DFT results

| compound | space group | system | method | remark | result | measured |
|---|---|---|---|---|---|---|
| HfZr3O8 | Amm2 | +1.5% biaxial strain in the (001) plane | DFT-PBEsol | - | longest distance from O to its first shell of neighbours 2.631 Å; strain normal to the (001) plane -0.580 % | - |
| yttrium hexaboride | Pm$\bar{3}$m, no. 221 | - | PET-MAD-S 1.6 (machine-learned potential) | - | lowest optical phonon at the zone centre (negative if imaginary) 68.14 cm⁻¹ | - |
| W3MoO12 | P4 | -2% uniaxial strain along [001] | DFT-PBEsol | - | mean transverse strain 0.385 % | - |
| CrWSn$_{2}$S$_{8}$ | Pmm2, no. 25 | - | DFT-PBEsol | doubtful: the cells may differ in a second way, such as a distortion that only some of them made, so their differences needn't come from the stated change | formation energy -0.35 eV per atom | - |
| sodium manganese trifluoride | Pm$\bar{3}$m, no. 221 | - | DFT-PBE | not the ground state; doubtful: the gap is so narrow that the bands may be inverted | hole mass (harmonic mean over directions) 1.211 m_e | - |
| NbInP$_{2}$Cl$_{2}$ | P2/m, no. 10 | - | PBE+D3(BJ) | - | mean distance from the Cl site to its 2 nearest neighbours 2.513 Å | - |
| Ta$_{2}$LiNaO$_{6}$ | R32, no. 155 | - | SevenNet-l3i5 (machine-learned potential) | - | volume 11.6 Å³ per atom | - |
| NbRuS$_{4}$ | - | isolated sheet | rSCAN | - | density of states within about 0.2 eV of the Fermi level 0.288 states/eV per atom | - |
| Sn$_{2}$AuNi$_{5}$ | Amm2, no. 38 | uniaxial strain ε = -4.5% along [010] | DFT-PBEsol | doubtful | longest distance from Ni to its first shell of neighbours 2.762 Å | - |
| W$_{2}$SSe$_{3}$ | P3m1, no. 156 | - | DFT-PBEsol | - | theoretical smallest direct gap 1.307 eV | - |
| HfTiZr2O8 | P-42m | +3% uniaxial strain along [001] | DFT-r2SCAN | doubtful | hole mass (harmonic mean over directions) 2.916 m_e | - |
| fluorite hafnia | - | - | GW (G0W0 from PBE) | - | theoretical smallest direct gap 5.405 eV | HfO2 (monoclinic, P21/c): smallest direct gap = 5.61 eV (powder, 300 K, diffuse reflectance) |
| AlIn3PSb3 | R3m | - | PET-OMat-S+D3(BJ) (machine-learned potential) | - | elastic constant C44 19.43 GPa; Poisson's ratio (Hill average) 0.296; Vickers hardness (empirical estimate) 3.510 GPa; longitudinal speed of sound in a polycrystal 3.947 km/s; transverse speed of sound in a polycrystal 2.123 km/s; elastic Debye temperature 224.9 K | - |
| Mg$_{3}$Zr | Pm$\bar{3}$m, no. 221 | - | PET-OMat-S (machine-learned potential) | - | formation energy 0.05 eV per atom | - |
| rock-salt ScN | Fm-3m | -2.4% uniaxial strain along [110] | PET-MAD-S 1.6 (machine-learned potential) | - | lowest optical phonon at the zone centre (negative if imaginary) 350.1 cm⁻¹ | - |
| ZrRu$_{2}$CaO$_{6}$ | R32, no. 155 | - | MACE-MPA-0 (machine-learned potential) | without LO-TO splitting | highest zone-center phonon frequency 591 cm⁻¹ | - |
| ZnMgO$_{2}$ | Cm, no. 8 | - | DFT (LDA) | - | theoretical band gap 2.05 eV | Mg0.5Zn0.5O (alloy): band gap = 4.5 eV (film, metastable solid solution) |
| W$_{6}$BaO$_{18}$ | P6mm, no. 183 | - | DFT-PBEsol | - | lattice constant a 7.416 Å; lattice constant c 7.622 Å; density 6.991 g/cm³; mean distance to the nearest neighbour 1.943 Å | - |
| AlInYN$_{3}$ | P3m1, no. 156 | -3% biaxial (0001) strain at constant perpendicular cell length | DFT-PBEsol | - | mean electron effective mass 0.43 electron masses | - |
| Ge$_{3}$Si$_{3}$N$_{8}$ | R$\bar{3}$m, no. 166 | - | HSE06@PBE | - | theoretical band gap 3.93 eV | - |
| AlGa$_{7}$As$_{8}$ | P$\bar{4}$m2, no. 115 | - | DFT-PBEsol | - | volume 22.7 Å³ per atom | - |
| Zn$_{2}$MgTe$_{3}$ | P$\bar{4}$m2, no. 115 | [100], [001] shear strain component = +6.75% | DFT-PBE | - | theoretical smallest direct gap 1.357 eV | - |
| CdSiCS | P3m1 | - | DFT-PBEsol | - | hole mass (harmonic mean over directions) 0.442 m_e; shear modulus (Hill average) 63.82 GPa; Young's modulus (Hill average) 163.0 GPa; elastic constant C11 208.3 GPa; elastic constant C12 64.76 GPa | - |
| Al$_{8}$MnLa$_{2}$ | P4/mmm, no. 123 | - | DFT-PBE | - | net magnetic moment 0.14 μB per atom | - |
| InScSe$_{2}$Te | R3m, no. 160 | - | PBE+D3(BJ) | doubtful: the gap is so narrow that the bands may be inverted | mean electron effective mass 0.42 electron masses | - |
| ZrZnH$_{6}$ | R$\bar{3}$m, no. 166 | pressurized to 20 GPa | PET-OMAD-S (machine-learned potential) | - | volume 5.7 Å³ per atom | - |
| Sn$_{3}$CO$_{8}$ | C2, no. 5 | - | DFT-PBEsol | doubtful | hole mass (harmonic mean over directions) 3.035 m_e | - |
| α-gallium phosphate | P3$_{1}$21, no. 152 | under biaxial strain of -0.75% in the (0001) plane | DFT-PBE | - | volume 13.4 Å³ per atom | unstrained GaPO4 (P3121): volume = 12.74 Å³/atom (293 K, diffraction) |
| In$_{2}$S$_{2}$Te | I4$_{1}$md, no. 109 | - | DFT-r2SCAN | - | mean electron effective mass 0.25 electron masses | - |
| ReWS$_{2}$Se$_{2}$ | P$\bar{6}$m2, no. 187 | pressurized to 2 GPa | SCAN | - | spin polarisation near the Fermi level 53.07 %; largest spin moment on one atom 0.537 μB | - |
| silver indium telluride | R3m, no. 160 | under biaxial strain of -2.4% in the (11$\bar{2}$0) plane | DFT-r2SCAN | - | density of states within about 0.2 eV of the Fermi level 0.386 states/eV per atom; mean Fermi velocity 6.618 10⁵ m/s | - |
| InAu | Pm$\bar{3}$m, no. 221 | - | DFT-PBEsol | - | density of states within about 0.2 eV of the Fermi level 0.441 states/eV per atom; energy relative to the Cm structure -15.46 meV/atom | - |